Q: What does GGA-PBEsol give for PbSiGe2 [P-4m2] (remark: doubtful: differences from other cells or methods may come from unequal k-meshes, smearings or other settings)?
A: The elastic constant C44 is 37.04 GPa, the Poisson's ratio (Hill average) is 0.275, the longitudinal speed of sound in a polycrystal is 3.959 km/s, the transverse speed of sound in a polycrystal is 2.205 km/s and the elastic Debye temperature is 247.3 K.

Task: estimate the MACE-MPA-0 (machine-learned potential) result for greenockite (CdS).
Answer: elastic constant C44 12.80 GPa, Poisson's ratio (Hill average) 0.368, longitudinal speed of sound in a polycrystal 3.940 km/s, transverse speed of sound in a polycrystal 1.798 km/s and elastic Debye temperature 202.8 K
When it is measured, the C44 is 14.3 GPa (wurtzite, single crystal, isothermal, static bending and torsion), the Poisson's ratio is 0.38, the longitudinal speed of sound is 4.5 km/s (single crystal, 300 K, piezoelectrically active mode), the transverse speed of sound is 1.76 km/s and the Debye temperature is 219 K.

Q: What does r²SCAN give for Sb2Te3 [R-3m] (remark: doubtful: it includes the strain energy of another functional's geometry)?
A: The formation energy is -0.11 eV per atom.
In experiments on Sb2Te3 (R-3m), the formation enthalpy is -56.5 kJ/mol (rhombohedral, 298 K).

Task: estimate the optB88-vdW result for AgCo₂Ti [No. 187].
Answer: density of states within about 0.2 eV of the Fermi level 0.859 states/eV per atom, mean Fermi velocity 3.132 10⁵ m/s, spin polarisation near the Fermi level -5.79 % and largest spin moment on one atom 0.537 μB

Task: estimate the GGA-PBE result for HgZnSeTe [R3m] (-1.2% biaxial strain in the (0001) plane).
Answer: energy relative to the unstrained cell 2.252 meV/atom and mean in-plane stress, positive in tension -1.017 GPa

Q: What does PET-OMat-S+D3(BJ) (machine-learned potential) give for Sn2SiGeS4Se4 [C2] (remark: doubtful: it relaxed to a cell whose proportions differ from the given one's by over 8%)?
A: The volume is 26.1 Å³ per atom.

Q: What does GGA-PBE give for TaW [Cmmm] (-2.4% biaxial strain in the (100) plane) (remark: without LO-TO splitting)?
A: The highest zone-center phonon frequency is 203 cm⁻¹.

Task: estimate the LDA result for PtNi3 [Cmmm].
Answer: volume 11.5 Å³ per atom

Task: estimate the PBE0@PBE result for 14H-CSi [No. 156] (-1.6% biaxial strain in the (0001) plane).
Answer: calculated band gap 3.29 eV
Experiment gives unstrained CSi (phase not stated) a band gap of 3.2 eV.

Q: What does GGA-PBE give for HfO₄Sn [No. 14]?
A: The volume is 12.9 Å³ per atom.

Q: What does LDA give for Cd₂S₃Se₂Zn₃ [No. 160] (+1.6% biaxial strain in the (0001) plane)?
A: The strain normal to the (0001) plane is -1.188 %.

Q: What does LDA give for Cd6SSe5 [P3m1]?
A: The formation energy is -0.51 eV per atom.

Q: What does GGA-PBE give for hexagonal LaCl3 [P63/m] (-0.8% biaxial strain in the (0001) plane)?
A: The energy relative to the unstrained cell is 0.430 meV/atom and the mean in-plane stress, positive in tension is -0.320 GPa.

Task: estimate the rev-vdW-DF2 result for moschelite (HgI) (-0.75% uniaxial strain along [100]).
Answer: volume 36.0 Å³ per atom
Experimentally, unstrained HgI (I4/mmm) has a volume of 35.39 Å³/atom (diffraction).

Task: estimate the r²SCAN result for AlHf [No. 187].
Answer: lowest optical phonon at the zone centre (negative if imaginary) 159.3 cm⁻¹

Task: estimate the GGA-PBE result for HfZr5O6 [P-6] (remark: doubtful: it includes the strain energy of another functional's geometry).
Answer: formation energy -2.69 eV per atom

Q: What does GGA-PBEsol give for Ge₃Ni₅ [No. 15] (at 15 GPa)?
A: The longest distance from Ge to its first shell of neighbours is 2.643 Å and the change in volume is -6.722 %.

Q: What does SevenNet-l3i5+D3(BJ) (machine-learned potential) give for Cs3MgCl5 [I4/mcm]?
A: The bulk modulus is 13 GPa.

Q: What does GGA-PBEsol give for MgTe₃Zn₂ [No. 44] (+3% biaxial strain in the (001) plane)?
A: The mean electron effective mass is 0.11 electron masses.

Task: estimate the GGA-PBEsol result for MoO₆SnSr [No. 149].
Answer: density 5.105 g/cm³, mean distance to the nearest neighbour 2.010 Å, lattice constant a 5.337 Å, lattice constant c 5.252 Å and mean distance from the Sr site to its 6 nearest neighbours 2.547 Å

Q: What does GGA-PBEsol give for ordered Ge₀.₅Sn₀.₅O₂ [No. 65]?
A: The lattice constant a is 6.450 Å, the lattice constant b is 6.562 Å, the lattice constant c is 3.060 Å, the density is 6.547 g/cm³ and the mean distance to the nearest neighbour is 1.929 Å.

Q: What does PW91 give for zinc-blende InP?
A: The shear modulus (Hill average) is 31.76 GPa, the Young's modulus (Hill average) is 81.08 GPa, the elastic constant C11 is 88.21 GPa, the elastic constant C12 is 46.48 GPa and the elastic constant C44 is 42.10 GPa.
In experiments on it, the shear modulus is 34.3 GPa (isotropic average of measured elastic constants), the Young's modulus is 89 GPa, the C11 is 101.1 GPa (zincblende, 300 K), the C12 is 56.1 GPa (zincblende, 300 K) and the C44 is 46 GPa (cubic ZnS structure).

Q: What does r²SCAN give for argutite (GeO₂) (+0.5% biaxial strain in the (001) plane)?
A: The energy relative to the unstrained cell is 0.487 meV/atom and the mean in-plane stress, positive in tension is 2.099 GPa.

Task: estimate the rev-vdW-DF2 result for B₂N₃Sb [No. 38] (on the lattice of AlB2N3).
Answer: mean distance to the nearest neighbour 1.467 Å and mean distance from the Sb site to its 3 nearest neighbours 1.958 Å

Task: estimate the LDA result for PbSSeSn [No. 25] (+3.6% shear strain between [100] and [010]) (remark: doubtful).
Answer: energy relative to the unstrained cell 1.652 meV/atom and shear stress 0.614 GPa

Q: What does r²SCAN give for NiO₈P₂Sn [No. 26]?
A: The net magnetic moment is 0.17 μB per atom.

Task: estimate the GGA-PBE result for O₂Ti-II (+0.8% uniaxial strain along [001]).
Answer: volume 10.5 Å³ per atom
Experiment gives unstrained O2Ti (P42/mnm) a volume of 10.39 Å³/atom (diffraction).

Q: What does GGA-PBEsol give for AuCuSn2 [P-3m1] (-2.4% biaxial strain in the (10-10) plane)?
A: The volume is 20.3 Å³ per atom.

Q: What does AM05 give for Sn [No. 148]?
A: The volume is 30.9 Å³ per atom.
As measured, Sn (I41/amd) has a volume of 27.05 Å³/atom (diffraction).

Q: What does r²SCAN give for MoNa₂O₄ [No. 227] (-0.5% uniaxial strain along [001]) (remark: without LO-TO splitting)?
A: The highest zone-center phonon frequency is 911 cm⁻¹.
In experiments on unstrained MoNa2O4 (cubic spinel, Fd-3m), the highest zone-centre phonon is 888 cm⁻¹ (powder, 300 K, Raman spectroscopy).

Q: What does PBE+D3(BJ) give for Ca2N [R-3m]?
A: The volume is 23.0 Å³ per atom.
When Ca2N (R-3m) is measured, the volume is 24.02 Å³/atom (298 K, diffraction).

Q: What does r²SCAN give for orthorhombic CMo₂ (remark: doubtful: it includes the strain energy of another functional's geometry)?
A: The formation energy is -0.17 eV per atom.
Experiment gives it a formation enthalpy of -52.3 kJ/mol (orthorhombic, 298 K).